* NbPt3 (P63/mmc, hexagonal): DFT-PBEsol θD^el 327.4 K
* MgCd2ZnO4 (R3m, rhombohedral): MACE-MPA-0 (machine-learned potential) shear modulus (VRH average) 25.32 GPa, polycrystalline Young's modulus (Hill) 70.02 GPa, c11 139.8 GPa, c12 71.32 GPa, c13 73.13 GPa, c33 190.4 GPa
* ZrCuAg (I4mm, tetragonal): r2SCAN+SOC enthalpy of formation -0.05 eV per atom
* CsAuAlF6 (C2, monoclinic): r2SCAN+rVV10 near-Fermi-level density of states (DOS, window half-width ≈ 0.2 eV) 0.609 states/eV per atom
* BaIrGe (P4/nmm, tetragonal), (001)-plane biaxial strain: +3%: DFT-PBEsol near-Fermi-level density of states (DOS, window half-width ≈ 0.2 eV) 0.626 states/eV per atom, average in-plane stress (tensile positive) 3.177 GPa
* NiFe3 (Pmmm, orthorhombic): r2SCAN+rVV10 (remark: doubtful: it includes the strain energy of another functional's geometry) enthalpy of formation 0.03 eV per atom
* SnGe5 (Imm2, orthorhombic), +4.5% (010) biaxial strain, out-of-plane dimension fixed: PET-MAD-S 1.6 (machine-learned potential) lowest zone-center optical phonon frequency (negative if imaginary) 72.70 cm^-1
* TiSnS3Se (Pm, monoclinic): r2SCAN+D3(BJ) enthalpy of formation -0.96 eV per atom
* NiSi (C2/m, monoclinic), in the PtSi lattice: DFT-HSE06 calculated VBM–CBM gap 0.00 eV; vs experiment: unstrained NiSi (Pnma): band gap 0 eV (a metal, no gap)
* CdZn4Se4Te (Imm2, orthorhombic), pressure: 0.5 GPa: DFT-PBEsol lowest zone-center optical phonon frequency (negative if imaginary) 33.97 cm^-1
* K4Na2AsSb (P-6m2, hexagonal): GAM compression modulus 13 GPa
* La3SnP4 (Pm-3m, cubic): DFT-PBEsol atomic volume 25.9 Å^3/atom
* Mg2Sc6O (Fm-3m, cubic): WC near-Fermi-level density of states (DOS, window half-width ≈ 0.2 eV) 1.095 states/eV per atom
* HfSn2GeO8 (Cmm2, orthorhombic): LMBJ electron band mass 0.38 m₀
* AlB2P3 (P3m1, trigonal), in the AlB2As3 lattice: DFT-PBEsol (remark: without LO-TO splitting) maximum zone-center phonon frequency (no LO-TO splitting) 667 cm^-1
* Ca3PCl3 (Pm, monoclinic), in the Cd3PCl3 lattice: DFT-r2SCAN (remark: without LO-TO splitting) maximum zone-center phonon frequency (no LO-TO splitting) 375 cm^-1
* Ba10CaLa (I4/mmm): DFT-HSE06 calculated VBM–CBM gap 0.00 eV
* ordered Mg0.5Hg0.5S (Pmc21, orthorhombic): DFT-PBEsol harmonic mean of the directional hole effective masses 0.465 m₀, shear modulus (VRH average) 16.35 GPa, polycrystalline Young's modulus (Hill) 44.84 GPa, VRH Poisson's ratio 0.371, longitudinal sound velocity vl (polycrystalline) 3.989 km/s, polycrystalline shear wave velocity 1.804 km/s
* Fe6Co4NiPd (C2/m, monoclinic): PET-OMat-S (machine-learned potential) lowest zone-center optical phonon frequency (negative if imaginary) -86.46 cm^-1
* In4N2PAs (I-4, tetragonal): r2SCAN+D3(BJ)-ATM+SOC atomic volume 20.3 Å^3/atom
* Ba5Ga (P4/mmm, tetragonal): r2SCAN+SOC atomic volume 54.7 Å^3/atom
* Sc2In2AlN5 (R-3m, rhombohedral), pressure: 4.5 GPa: DFT-r2SCAN lattice parameter a 3.161 angstrom, cell parameter along the c axis 38.40 angstrom, mass density 6.243 g cm⁻³, avg. NN distance rNN 2.212 angstrom, min. In–1NN distance 2.279 angstrom, maximum first-shell bond length around indium 2.283 angstrom
* tetragonal AgGaS2, (110)-plane biaxial strain: +1.5%: DFT-PBEsol atomic volume 21.3 Å^3/atom; vs experiment: unstrained AgGaS2 (I-42d): volume 21.15 Å³/atom (diffraction)
* AgAlC4N4 (P-43m, cubic): DFT-HSE06 calculated VBM–CBM gap 5.50 eV
* PbSn4Se5 (R-3m, rhombohedral): DFT-r2SCAN mass density 6.458 g cm⁻³, avg. NN distance rNN 3.017 angstrom, lattice parameter a 4.277 angstrom, cell parameter along the c axis 52.43 angstrom, mean bond length between the Se site and its 6 nearest neighbours 3.025 angstrom
* Mg3Y (Pm-3m): DFT-r2SCAN atomic volume 25.4 Å^3/atom
* YCuAu4 (R3m, rhombohedral): DFT-PBEsol enthalpy of formation -0.47 eV per atom
* Al2B3P5 (Imm2): DFT (LDA) calculated direct gap Eg,dir 0.147 eV
* MgB2GeO6 (R-3): AM05 atomic volume 8.9 Å^3/atom
* Mg3CdTe4 (P-43m), at 2 GPa: DFT-r2SCAN (remark: without LO-TO splitting) maximum zone-center phonon frequency (no LO-TO splitting) 286 cm^-1
* KPtO6I (P312, trigonal): DFT (LDA) enthalpy of formation -1.13 eV per atom
* Ba3Ga2WO9 (P-3m1, trigonal): DFT-r2SCAN (remark: doubtful) harmonic mean of the directional hole effective masses 1.286 m₀